Calculated properties

LDA gives CuNbO$_3$ (R$\bar{3}$, no. 148) a calculated band gap of 1.3 eV. As measured, CuNbO3 (C2/m) has a band gap of 1.89 eV (powder, diffuse reflectance). rVV10 predicts that C16H6S6 (C2/c) (at 1.5 GPa) has a calculated band gap of 1.2 eV. PBEsol gives Co$_2$PtTiSi$_2$ (P$\bar{4}$m2, no. 115) (constrained to the Co$_2$PtNiSi$_2$ lattice) a calculated band gap of 0.0 eV. DD-r2SCANH gives 2H-copper aluminum oxide (+1.6% [11$\bar{2}$0] uniaxial strain) a calculated band gap of 3.8 eV. PBEsol gives Au$_3$AgSn$_3$ (Cm, no. 8) (+1% isotropic strain within the (100) plane) a calculated band gap of 0.0 eV. PBEsol predicts that Na2CO3 (P63/mmc) (-0.5% biaxial strain in the (0001) plane) has a calculated band gap of 3.2 eV. rSCAN gives TiSi$_2$O$_6$ (C2, no. 5) (+3.6% [010] uniaxial strain) a calculated band gap of 4.9 eV. r2SCAN+rVV10 gives Nb$_3$W$_6$Mo$_2$ (C2/m, no. 12) (constrained to the V$_3$W$_6$Mo$_2$ lattice) a calculated band gap of 0.0 eV.